DFT-PBEsol predicts that tetragonal barium dioxide (uniaxial strain ∥ [110]: -0.75%) (remark: without LO-TO splitting) has a highest-frequency Γ mode without LO–TO splitting of 919 1/cm. When unstrained BaO2 (I4/mmm) is measured, the highest zone-centre phonon is 843 cm⁻¹ (powder, Raman).
DFT-r2SCAN predicts that C54 titanium disilicide (-1% isotropic strain within the (010) plane) has an EPC constant λ of 0.290 and an electron MFP at room temperature of 12.75 nm.
DFT-HSE06 gives monoclinic BiAg3Se4 [C2/m, monoclinic] a density of states within about 0.2 eV of the Fermi energy of 0.272 states/eV per atom.
DFT-r2SCAN gives SrLu2Se4 [Fd-3m] a lattice constant a of 12.01 Å, a D_calc of 5.772 g/cc and a ⟨d_NN⟩ of 2.844 Å. As measured, SrLu2Se4 (CaFe2O4 type, Pnma) has a density of 6.74 g/cm³ (X-ray density).
DFT-r2SCAN gives monoclinic LuY3Ba4O10 [Cm, monoclinic] (-2% isotropic strain within the (010) plane) a V/N of 18.0 Å³/atom.
DFT-HSE06 predicts that monoclinic PdPtSr4 [C2/m, monoclinic] (in the unit cell of Ba4PtPd) has a density of states within about 0.2 eV of the Fermi energy of 0.356 states/eV per atom.
r2SCAN+D3(BJ)-ATM gives K6Au2Se3S [R3] an electron effective mass of 0.44 mₑ.
DFT-PBEsol predicts that monoclinic CrCoCu2O4 [C2/m, monoclinic] (-1.2% isotropic strain within the (001) plane) has a maximum distance from O to its first-shell neighbors of 1.960 Å and a perpendicular strain ε_⊥ along the (001) normal of 0.713 %.
r2SCAN+D3(BJ) gives BaHfAs2O8 [C2/m] (remark: doubtful: it includes the strain energy of another functional's geometry) an E_f of -2.44 eV per atom.
DFT-PBEsol gives Co2Ni4AlGe5 [I4/mmm] an E_f of -0.21 eV per atom.
DFT (LDA) gives CrB-type vanadium monoboride a density of states within about 0.2 eV of the Fermi energy of 0.312 states/eV per atom and a mean Fermi speed of 3.964 10⁵ m/s.
DFT-PBEsol gives monoclinic CdCu2SiO4 [C2/m, monoclinic] (in the unit cell of Cu2ZnSiO4) a total (electronic + ionic) dielectric constant of 10.2.
PET-OMAD-S (machine-learned potential) predicts that monoclinic ZnCdMgTe3 [Cm, monoclinic] has a bulk modulus K of 40 GPa.
GW (G₀W₀@HSE06) predicts that InAsO4 [I41/a] has a computed direct gap E_g,dir of 4.330 eV.
DFT-PBEsol gives orthorhombic LiO2Cl [Cmcm, orthorhombic] (remark: doubtful: two programs disagree under PBEsol) a lowest ω_opt(Γ) (< 0 if imaginary) of 50.23 1/cm.
SevenNet-0 (machine-learned potential) gives monoclinic SiGeN2O [P21, monoclinic] an alloy formation enthalpy from the Cmc21 parent compounds Si2N2O and Ge2N2O of 2.514 meV/atom.